First-principles data

r2SCAN gives CsVOBr2Cl2 (C2) a volume per atom of 30.4 A^3/atom. HSE06 gives V2Se3 (R-3c) (remark: not the ground state; doubtful) a volume per atom of 18.4 A^3/atom. PET-OMat-S (machine-learned potential) gives wurtzite-stannite Ag2ZnSiS4 (-1% equibiaxial strain in (001)) a volume per atom of 21.0 A^3/atom. Experiment gives SiC (R3m) a volume of 10.36 Å³/atom (diffraction). HSE06 predicts that orthorhombic silicon carbide (I212121) has a volume per atom of 10.8 A^3/atom. PET-OMat-S (machine-learned potential) predicts that Pb5S2Se3 (Immm) has a volume per atom of 28.8 A^3/atom. SevenNet-0 (machine-learned potential) gives monoclinic Ca-Rh-Pd-Zn compound Ca2RhPdZn (Cm) a volume per atom of 21.4 A^3/atom. r2SCAN+rVV10 gives cubic zirconium manganese cobalt germanide (ZrMnCoGe) (F-43m) (+1.5% equibiaxial strain in (001)) a volume per atom of 13.7 A^3/atom. r2SCAN predicts that tetragonal iridium silicide (Ir3Si) (I4/mcm) has a volume per atom of 13.8 A^3/atom. PBEsol gives MgHgZn2S4 (R3m) a volume per atom of 21.5 A^3/atom. vdW-DF-cx predicts that orthorhombic calcium hafnate (Imma) has a volume per atom of 12.8 A^3/atom. r2SCAN gives NbB4 (C2/m) a volume per atom of 9.1 A^3/atom. When BTaO4 (I41/amd) is measured, the volume is 8.82 Å³/atom (diffraction). MS0 predicts that cubic BTaO4 (F-43m) has a volume per atom of 18.2 A^3/atom. LDA gives trigonal Li2Nb2Se3Te (P3m1) a volume per atom of 18.2 A^3/atom. r2SCAN+rVV10 gives rhombohedral lanthanum nickel aluminum germanide (LaNiAl4Ge2) (R-3m) (-1% equibiaxial strain in (0001)) a volume per atom of 19.1 A^3/atom. PET-OMat-S (machine-learned potential) predicts that tetragonal Pt-Co-Al compound PtCo3Al4 (P4/mmm) has a volume per atom of 12.4 A^3/atom. r2SCAN gives W4MoC5 (Amm2) a volume per atom of 10.4 A^3/atom. LDA gives tetragonal Sr-Ag-Mg compound Sr2AgMg (P4/mmm) a volume per atom of 30.1 A^3/atom. Experiment gives NaBeAs (P63/mmc) a volume of 18.85 Å³/atom (diffraction). PBEsol+D3(BJ) gives hexagonal sodium beryllium arsenide (NaBeAs) (P-6m2) a volume per atom of 17.9 A^3/atom. PBEsol+D3(BJ) gives triclinic Na2TlBiI4Br2 (P1) a volume per atom of 35.6 A^3/atom. PBEsol predicts that tetragonal Hf-Pd-Cu compound HfPdCu (P4/nmm) has a volume per atom of 15.7 A^3/atom. PET-MAD-S 1.6 (machine-learned potential) predicts that tetragonal Pb4ZnS3Se2 (I4mm) has a volume per atom of 26.4 A^3/atom. PBEsol predicts that hexagonal magnesium zinc oxide (MgZnO2) (P-6m2) has a volume per atom of 11.2 A^3/atom. When unstrained TiSe2 (P-3m1) is measured, the volume is 21.80 Å³/atom (diffraction). r2SCAN+D3(BJ) gives 1T-titanium diselenide (P-3m1) (uniaxially strained by +2.4% along [1-100]) a volume per atom of 22.0 A^3/atom. LDA gives monoclinic Ga6P3Sb2As (Cm) a volume per atom of 22.6 A^3/atom.